DFT results

- perovskite rubidium cobalt fluoride: r2SCAN+rVV10, with PBEsol+U's ε∞ static dielectric constant 6.3; vs measured: static permittivity 6.14 (capacitance at 100 kHz)
- KTP-type thallium titanyl phosphate, geometry from r2SCAN plus rVV10 nonlocal correlation: r2SCAN meta-GGA (remark: of the electrons alone, at long wavelengths) refractive index 2.06, birefringence 0.0815
- Ba4Ge3S9Cl2 (space group P63): PBE0 computed least direct gap 4.62 eV; vs measured: band gap 2.91 eV (hexagonal)
- barium nickel tungstate (space group Fm-3m): AM05 lattice constant a 8.016 Å; vs measured: a = 8.066 Å (experimental value quoted from Iwakura et al.)
- NaVSi2O6 pyroxene: PBE+D3, Reuss's bound, as under hydrostatic pressure bulk modulus 110 GPa; vs measured: bulk modulus 114.7 GPa (single crystal, single-crystal XRD in diamond-anvil cell to 11 GPa)
- monoclinic CuO (space group C2/c): r2SCAN0 volume 10.2 Å³ per atom; vs measured: volume 10.13 Å³/atom (diffraction)
- D03 Fe3Ga (space group Fm-3m): optB88-vdW lattice constant a 5.740 Å; vs measured: a = 5.812 Å
- Zn2Mo3O8 (space group P63mc): DFT (PBE) formation energy -1.79 eV per atom
- α-sodium metavanadate: BLYP computed least direct gap 3.17 eV; vs measured: band gap 3.1 eV (powder, 295 K, diffuse reflectance)
- Bi2MnTe4 (space group R-3m): RPBE (remark: it relaxed far from the starting structure; without LO-TO splitting) highest zone-center phonon 143 cm⁻¹
- cobalt triphosphide (space group Im-3): revPBE+D3 lattice constant a 7.591 Å; vs measured: a = 7.707 Å (skutterudite, 298 K)
- CdI2-type vanadium(II) chloride: r2SCAN+U+rVV10 volume 21.5 Å³ per atom
- paraelectric SbSI (space group Pnma), on the r2SCAN+rVV10 structure: G₀W₀@PBE computed least direct gap 2.42 eV; vs measured: smallest direct gap 1.88 eV (paraelectric, along c, 298 K, E parallel to c, absorption edge)
- chalcopyrite ZnGeP2 (space group I-42d): revPBE static dielectric constant 14.1; vs measured: static permittivity 11.48 (chalcopyrite)
- rutile manganese(II) fluoride (space group P42/mnm): rVV10 elastic constant C33 156 GPa, elastic constant C44 24.8 GPa, elastic constant C66 65.5 GPa; vs measured: C33 169.1 GPa (single crystal, 200 K, ultrasonic velocity), C44 30.9 GPa (rutile, single crystal, resonance frequency), C66 69.7 GPa (295 K, average of earlier room-temperature measurements)
- pyromorphite (lead chlorophosphate): DFT (PBE) volume 15.9 Å³ per atom; vs measured: volume 15.14 Å³/atom (diffraction)